With PBE, we obtain for the (101) surface of L10 NiPt in P4/mmm (8.7 Å film) a surface energy γ of 1.66 J m⁻².
With LDA, we obtain for hcp metallic rhodium in P63/mmc, hexagonal a mean atomic volume of 13.3 Å³ per atom. In experiments on Rh (Fm-3m), the volume is 13.75 Å³/atom (diffraction).
Calculations on a neutral vacancy on the oxygen sublattice (VO) (site 1 of 6) in ordered Hf0.75Zr0.25O2 in Pmm2, orthorhombic (24-site supercell, all Δμ = 0 relative to the elemental phases) with PBEsol yield a ΔEf of 6.11 eV.
With PBEsol, we obtain for a (100)-oriented Nb3B2 surface in P4/mbm, tetragonal (d_slab = 6.2 Å) an E_vac − EF of 3.92 eV. Measurements on Nb3B2 (P4/mbm) find a work function of 3.3 eV (thermionic emission).
Calculations on MnFePdNiPt4 in Amm2, orthorhombic with MACE-MPA-0 (machine-learned potential) yield an E_form of -0.26 eV per atom.
With WC, we obtain for a (100)-oriented CoFe surface in Cmmm, orthorhombic (d_slab = 6.9 Å) an E_vac − EF of 3.47 eV.
With LDA, we obtain for GaAlO3 in Cm, monoclinic an E_form of -2.72 eV per atom.
With LDA, we obtain for zinc incorporated on the gallium sublattice (ZnGa) in InGaSe3 in R32, rhombohedral (1/6 substitution) a density of states within about 0.4 eV of the Fermi energy of 0.463 states/eV per atom.
With rev-vdW-DF2, we obtain for chlorine incorporated on the oxygen sublattice (ClO) (site 4 of 6) in ordered W0.5Mo0.5O3 in Pmn21, orthorhombic (4.17% Cl doping) an a-axis length of 3.787 Å, a unit-cell edge length b of 15.77 Å, a unit cell dimension c of 3.745 Å, an average distance from the dopant site to its 2 nearest neighbors of 2.451 Å and a relative change in volume per atom of 9.779 %.
Calculations on a freestanding sheet of iron(II) chloride in R-3m, rhombohedral (thickness of 3 layers) with rev-vdW-DF2 yield an E_vac − EF of 5.69 eV.
With r²SCAN+D3(BJ), we obtain for a freestanding sheet of HfSn3S8 in P-3m1, trigonal (thickness of 3 layers) an electron affinity χ of 5.81 eV.
With r²SCAN+rVV10, we obtain for YSc2Al3N6 in Cm, monoclinic (remark: doubtful: the cell and its end members may not have kept one structure) an excess enthalpy over a mechanical mixture of C2/m YSc5N6 and C2/m YAl5N6 of 104.5 meV/atom.
Calculations on the (0001) surface of ScZn3 in P63/mmc (6.6 Å film) with PBE yield a surface energy γ of 1.07 J m⁻².
Calculations on a neutral vacancy on the potassium sublattice (VK) in KCaCO3F in P-6m2, hexagonal (28-atom host supercell) with HSEsol yield a computed largest energy gap near the Fermi level of 5.848 eV, a computed electronic gap between occupied and empty levels of 0.089 eV, a net μ_spin per cell of 0.977 μB and a maximum spin magnetic moment on a single atom of 0.136 μB.
Calculations on cubic barium titanium oxide in Pm-3m, cubic with PBEsol yield an a-axis length of 3.978 Å. Experimentally, it has a = 4.012 Å (perovskite).
With EAM (force field), we obtain for a (100)-oriented PtNi3 surface in C2/m, monoclinic (d_slab = 4.2 Å) a surface energy γ of 2.27 J m⁻².
With PET-OMat-S (machine-learned potential), we obtain for Hf substituting for Ba in BaCuZnAs2 in I-4m2 (1 in 5) a ΔE_sub of 1.21 eV.
Calculations on the (11-20) surface of GaAlNP in P3m1 (5.2 Å film) with PBEsol yield an electron affinity χ of 4.26 eV.
With revPBE+D3(BJ), we obtain for a sheet of InS in P63/mmc (3 layers) an ionization potential of 5.92 eV.
With r²SCAN, we obtain for ordered In0.625Al0.375P0.375Sb0.625 in Pm, monoclinic an E_form of -0.28 eV per atom.
Calculations on a (11-20)-oriented ordered Mg0.5Cd0.5S surface in P3m1, trigonal (d_slab = 4.1 Å) with PBEsol yield an electron affinity χ of 3.54 eV.
Calculations on a freestanding sheet of ordered GaSe0.625S0.375 with PBE (remark: doubtful) yield a harmonic mean of the directional hole effective masses of 2.984 m₀.
With PBE, we obtain for a (11-20)-oriented AgCuI2 surface in P3m1, trigonal (d_slab = 4.3 Å) an electron affinity χ of 2.36 eV.
Calculations on silver diphosphide in P21/c, monoclinic with r²SCAN+D4 yield a computed bandgap energy of 0.83 eV.
Calculations on ordered Hf0.5Ti0.5VO4 in P2, monoclinic with MACE-MPA-0 (machine-learned potential) yield a mean atomic volume of 12.3 Å³ per atom.
Calculations on ordered Hg0.2Zn0.8Se0.6Te0.4 in R3m, rhombohedral with HSE06 yield a computed min. direct gap of 0.412 eV.
With PBEsol, we obtain for face-centered cubic gold an a-axis length of 4.104 Å, a crystallographic density Dx of 18.92 g/cm³, a mean NN distance of 2.902 Å and a minimum nearest-neighbour distance of 2.902 Å. Experiment gives it a = 4.08 Å (fcc) and a density of 19.3 g/cm³ (pure).
Calculations on InSbSeTe2 in R3m, rhombohedral with PBE+D3(BJ) yield an a-axis length of 4.179 Å, a unit cell dimension c of 28.64 Å, a crystallographic density Dx of 6.562 g/cm³, a mean NN distance of 2.921 Å and a mean interlayer distance of 9.548 Å.
Calculations on LiBa3Ru2O9 in P63/mmc with r²SCAN (remark: not the ground state) yield a density of states within about 0.4 eV of the Fermi energy of 0.255 states/eV per atom, a spin polarization near the Fermi level of 98.31 % and a maximum spin magnetic moment on a single atom of 1.215 μB.
Calculations on ordered Sc0.5In0.5N in R-3m, rhombohedral with r²SCAN+D3(BJ) yield a ΘD (elastic) of 623.8 K.
Calculations on chalcopyrite copper gallium selenide in I-42d, tetragonal with PBEsol yield a mean atomic volume of 21.7 Å³ per atom. Experimentally, it has a volume of 21.76 Å³/atom (293 K, diffraction).
With PBEsol, we obtain for ordered AlP0.5As0.5 in R3m, rhombohedral a compression modulus of 79 GPa.